Computed values

orthorhombic mercury monoxide (-2.4% isotropic strain within the (010) plane) was studied in rev-vdW-DF2, where its calculated band gap equals 1.17 eV. In experiments on unstrained HgO (montroydite, Pnma), the band gap is 1.9 eV. Al5CuCo (R3m, #160) was studied in DFT-r2SCAN, where its calculated band gap equals 0.00 eV. carbon diselenide (P4_2/mnm, #136) (at 3 GPa) was studied in DFT (LDA), where its calculated band gap equals 1.41 eV. Sn4C2TeSe (P-6m2) was studied in LDA (VWN), where its calculated band gap equals 0.00 eV. Within LMBJ, CdMg2Se2Te (Cmc2_1, #36) is found to have a calculated band gap of 3.05 eV. RuCo4Rh3 (Cm, #8) was studied in HSEsol, where its calculated band gap equals 0.00 eV. rhombohedral caesium lead fluoride was studied in LAK, where its calculated band gap equals 4.20 eV. NaTaI6 (C2/m) was studied in r²SCAN+D3(BJ), where its calculated band gap equals 1.20 eV. SnVW2S8 (Imm2, #44) (-1.5% isotropic strain within the (010) plane) was studied in HSE12s, where its calculated band gap equals 0.00 eV. niobium(II) oxide (P4/nmm, #129) was studied in LDA (VWN), where its calculated band gap equals 0.00 eV. Experimentally, NbO (NaCl type, Pm-3m) has a band gap of 0 eV (a metal, no gap). Within DFT-HSE06, LaPtSn (F-43m) is found to have a calculated band gap of 0.00 eV. Within HSE06+D3(BJ), ZrHfSe2Te2 (P-3m1, #164) (+1% isotropic strain within the (0001) plane) is found to have a calculated band gap of 0.34 eV. Within DD-RSH-CAM+SOC, La2Zr2O7 (P21) is found to have a calculated band gap of 6.71 eV. Within HSEsol, ordered Mo2Si0.5Ge0.5 (Pmc2_1, #26) is found to have a calculated band gap of 0.00 eV. TiTe (P-6m2) (on the lattice of ZrTe) was studied in DFT-HSE06, where its calculated band gap equals 0.00 eV. In4AgTa5 (P4/mmm, #123) (keeping the Hf5AgIn4 lattice) was studied in WC, where its calculated band gap equals 0.00 eV. Ca2SrBaP2O (I4mm, #107) was studied in mBJ, where its calculated band gap equals 1.59 eV. CdI2-type nickel(IV) oxide (-3% strain applied along the [0001] axis) was studied in mTASK, where its calculated band gap equals 1.70 eV. Within DFT-HSE06, Ba2SrTe3 (P-3m1, #164) (keeping the SrPb2Te3 lattice) is found to have a calculated band gap of 1.92 eV. Within DFT-HSE06, FeCo6Ga3 (P21/m) (-1.5% uniaxial strain along [100]) is found to have a calculated band gap of 0.00 eV. Sc4SrBaO8 (P-31m, #162) (keeping the BaSrAl4O8 lattice) was studied in DFT-HSE06, where its calculated band gap equals 6.18 eV. AlGa3PSb3 (R3m, #160) (+1% equibiaxial strain in (0001), other strain components zero) was studied in DFT-HSE06, where its calculated band gap equals 0.00 eV. Within MN12-SX, cubic tungstia (at 20 GPa) is found to have a calculated band gap of 2.13 eV. Measurements on WO3 (P21/c) at ambient pressure find a band gap of 2.6 eV (bulk). A15 Zr3Au (Pm-3n) (+3% biaxial strain in the (111) plane) was studied in rev-vdW-DF2, where its calculated band gap equals 0.00 eV. As measured, unstrained Zr3Au (Pm-3n) has a band gap of 0 eV (a metal, no gap). Within evGW0@r²SCAN, Cu6SrF8 (R-3, #148) is found to have a calculated band gap of 1.91 eV. C10H2CuF12O4 (P-1, #2) (at 4 GPa) was studied in r²SCAN+D3(BJ), where its calculated band gap equals 1.79 eV. Within AM05, RuScSrBaO6 (F-43m, #216) (remark: not the ground state) is found to have a calculated band gap of 0.00 eV. Within DFT-HSE06, Pb4SnSe3Te2 (R3m) (+1.5% biaxial strain in the (11-20) plane) (remark: doubtful: the cells may differ in a second way, such as a distortion that only some of them made, so their differences needn't come from the stated change) is found to have a calculated band gap of 0.84 eV. ZnGaSnBi3 (Imm2) was studied in DFT (LDA), where its calculated band gap equals 0.00 eV. C6H9BF3NO (P2_1/c, #14) was studied in HSE06+D3(BJ), where its calculated band gap equals 5.04 eV. Within DFT-HSE06, ordered SnSe0.25S0.75 (Cm, #8) (Cm ordered phase, 50% dissimilar pairs) is found to have a calculated band gap of 0.69 eV. In experiments on SnSe0.25S0.75 (alloy, orthorhombic, Pnma), the smallest direct gap is 1.2 eV (film, UV-Vis transmission). vanadium(IV) fluoride (P2_1/c, #14) (non-spin-polarized) was studied in HSE06+D3(BJ), where its calculated band gap equals 0.00 eV.